Compound; Space group; System; Theory; Remark; Result; measured
CuAu-ordered GaAlAs2; P-4m2; -; HSE03; -; calculated smallest direct gap 1.898 eV; -
MnPt2Co9; P-3m1; -; LDA; doubtful: it includes the strain energy of another functional's geometry; formation energy per atom 0.1 eV atom⁻¹; -
NiCu4Sn; P63mc; -; PBE; -; formation energy per atom 0.1 eV atom⁻¹; -
AgNiBiBr; R3m; under an applied pressure of 4.5 GPa; PW91; -; mean atomic volume 22 A^3/atom; -
MgCuCl4; -; atomically thin sheet; PBE; -; net spin moment 0.2 μB per atom; -
zirconium disulfide (ZrS2); P21/c; -; PBEsol; doubtful: it includes the strain energy of another functional's geometry; energy relative to the P42/nmc phase -166.4 meV/atom; -
LaTaO4; P2/c; -; BLYP; -; mean atomic volume 15 A^3/atom; LaTaO4 (Cmc21): volume 13.63 Å³/atom (diffraction)
ordered Sn0.25Si0.75C; P-43m; [111] axis strained uniaxially by -2.4%; HSE06@PBE; -; calculated bandgap energy 2.4 eV; -